{"compound": "ZnAlSbS", "space_group": "R3m", "method": "DFT-r2SCAN", "theoretical density [g/cm3]": 4.139, "mean nearest-neighbour (NN) spacing [Å]": 2.422, "lattice constant a [Å]": 4.151, "lattice constant c [Å]": 19.86, "average distance from the Sb site to its 4 nearest neighbors [Å]": 2.592}
{"compound": "Hg2SSe", "space_group": "I41/amd", "system": "at 2 GPa", "method": "SevenNet-l3i5 (machine-learned potential)", "mean atomic volume [Å³ per atom]": 22.5}
{"compound": "CsK4Cl5", "space_group": "Immm", "method": "mTASK", "remark": "doubtful", "direction-averaged hole mass mh (harmonic mean) [m_0]": 1.466}
{"compound": "NaSbSe2", "space_group": "R-3m", "method": "DFT-r2SCAN", "remark": "without LO-TO splitting", "maximum zone-center phonon frequency (no LO-TO splitting) [cm⁻¹]": 193}
{"compound": "Ba3SeTe2", "space_group": "Immm", "method": "r2SCAN+rVV10+SOC", "direction-averaged hole mass mh (harmonic mean) [m_0]": 0.436}
{"compound": "MgLi2SnTe4", "space_group": "I-4", "system": "at 1 GPa", "method": "DFT-PBEsol", "remark": "without LO-TO splitting", "maximum zone-center phonon frequency (no LO-TO splitting) [cm⁻¹]": 355}
{"compound": "Sn2HfSiO8", "space_group": "Cmmm", "method": "PET-MAD-S 1.6+D3(BJ) (machine-learned potential)", "Hill-averaged shear modulus GH [GPa]": 122.2, "Hill Young's modulus EH [GPa]": 312.1, "Poisson's ratio νH in the Hill approximation": 0.277, "longitudinal sound speed in the polycrystalline material [km s⁻¹]": 7.400, "vt (polycrystal) [km s⁻¹]": 4.112, "elastic Debye temperature θD [K]": 614.0}
{"compound": "cubic LuH2", "system": "shear strain of +3% between the [001] and [110] directions", "method": "PET-OMat-S (machine-learned potential)", "minimum optical phonon frequency ω_min at the Γ point (imaginary modes negative) [cm⁻¹]": 948.5}
{"compound": "HgYOSe", "space_group": "C2", "system": "in the HgBiOSe lattice", "method": "DFT-HSE06", "calculated minimum direct band gap [eV]": 2.492}
{"compound": "CsRb2KS2", "space_group": "P-4m2", "method": "SCAN+rVV10", "direction-averaged hole mass mh (harmonic mean) [m_0]": 2.384, "ΔE_mix vs. P-4m2 Rb3KS2 and P-4m2 Cs3KS2 [meV/atom]": 2.643}
{"compound": "SnSiGe2", "space_group": "P3m1", "system": "at 4.5 GPa", "method": "WC", "density of states within about 0.2 eV of the Fermi energy [states/eV per atom]": 0.112}
{"compound": "Se", "space_group": "R-3", "measured": "c = 4.47 Å (rhombohedral, X-ray diffraction)", "method": "rev-vdW-DF2", "remark": "doubtful", "mean nearest-neighbour (NN) spacing [Å]": 2.409, "lattice constant c [Å]": 4.598, "smallest separation between any selenium atom and another atom [Å]": 2.409}
{"compound": "Cs2PbSb2", "space_group": "Ibam", "method": "DFT-r2SCAN", "minimum optical phonon frequency ω_min at the Γ point (imaginary modes negative) [cm⁻¹]": 31.88}
{"compound": "Nb3Ta2Mo4", "space_group": "P-3m1", "method": "WC", "remark": "doubtful", "density of states within about 0.2 eV of the Fermi energy [states/eV per atom]": 0.689}
{"compound": "CoSbTe", "space_group": "P213", "method": "DFT-PBEsol", "bulk modulus K [GPa]": 112}
{"compound": "Rh3P3I5Br", "space_group": "P31m", "method": "rVV10", "Hill-averaged shear modulus GH [GPa]": 17.12, "Hill Young's modulus EH [GPa]": 45.11, "second-order elastic constant C11 [GPa]": 94.46, "second-order elastic constant C12 [GPa]": 30.81, "second-order elastic constant C13 [GPa]": 19.76, "second-order elastic constant C33 [GPa]": 56.11}
{"compound": "MgCd2Zn4O7", "space_group": "Cm", "method": "PBE0", "calculated electronic band gap [eV]": 2.93}
{"compound": "In2Sc3P5", "space_group": "C2/m", "method": "DFT-r2SCAN", "theoretical density [g/cm3]": 4.360, "mean nearest-neighbour (NN) spacing [Å]": 2.679, "lattice constant a [Å]": 12.60, "unit-cell edge length b [Å]": 3.806, "lattice constant c [Å]": 9.366, "cell angle beta (conventional cell) [deg]": 118.3}
{"compound": "Au3AgZn4", "space_group": "R-3m", "method": "DFT-r2SCAN", "mean atomic volume [Å³ per atom]": 15.6}
{"compound": "zinc-blende InSb", "measured": "volume 34.12 Å³/atom (diffraction)", "method": "PET-OMAD-S (machine-learned potential)", "mean atomic volume [Å³ per atom]": 34.6}
{"compound": "AgGa", "space_group": "P-6m2", "method": "PBEsol+D3(BJ)+SOC", "density of states within about 0.2 eV of the Fermi energy [states/eV per atom]": 0.274, "average Fermi velocity [10⁵ m/s]": 10.86}
{"compound": "dhcp Pd", "system": "uniaxial strain ε = -0.8% along [11-20]", "measured": "unstrained Pd (Fm-3m): volume 14.71 Å³/atom (diffraction)", "method": "GFN1-xTB (tight binding)", "mean atomic volume [Å³ per atom]": 15.9}
{"compound": "Cs2WO4", "space_group": "I-42m", "method": "DFT-HSE06", "mean atomic volume [Å³ per atom]": 33.4}
{"compound": "AgMnO2", "space_group": "C2/m", "system": "(100) biaxial strain, ε = -1%", "method": "PET-OMat-S (machine-learned potential)", "remark": "not the ground state", "mean atomic volume [Å³ per atom]": 13.1}
{"compound": "Re4S4Te3Se", "space_group": "R3m", "system": "(0001) biaxial strain, ε = -0.5%", "method": "DFT-HSE06", "calculated minimum direct band gap [eV]": 1.042, "energy difference ΔE with respect to the unstrained lattice [meV/atom]": 0.716, "direction-averaged in-plane stress σip (positive for tension) [GPa]": -1.021}
{"compound": "ScAg2Si2", "space_group": "I4/mmm", "method": "SevenNet-l3i5 (machine-learned potential)", "bulk modulus K [GPa]": 101}
{"compound": "Ni2GaAl", "space_group": "Fm-3m", "method": "DFT (LDA)", "mean atomic volume [Å³ per atom]": 11.5}
{"compound": "SrNbO3", "space_group": "R-3c", "method": "DFT-PBEsol", "remark": "doubtful: two programs disagree under PBEsol", "reflectivity at 589 nm [%]": 29.00, "n at 589 nm": 0.380, "absorption index k at 589 nm": 0.487}
{"compound": "CdZnSe2", "space_group": "Pmc21", "method": "DFT-r2SCAN", "ΔHf [eV atom⁻¹]": -0.79}
{"compound": "L12 Au3Cu", "system": "(110) biaxial strain, ε = +2%", "method": "DFT-r2SCAN", "remark": "without LO-TO splitting", "maximum zone-center phonon frequency (no LO-TO splitting) [cm⁻¹]": 161}
{"compound": "Mg2ScSn", "space_group": "P4/mmm", "system": "biaxially strained by +2.4% in the (001) plane, cell otherwise fixed", "method": "DFT-r2SCAN", "remark": "without LO-TO splitting", "maximum zone-center phonon frequency (no LO-TO splitting) [cm⁻¹]": 261}
{"compound": "Si2CN4", "space_group": "Aea2", "system": "+2.4% uniaxial deformation along [100], cell otherwise fixed", "method": "DFT-r2SCAN", "remark": "without LO-TO splitting", "maximum zone-center phonon frequency (no LO-TO splitting) [cm⁻¹]": 2315}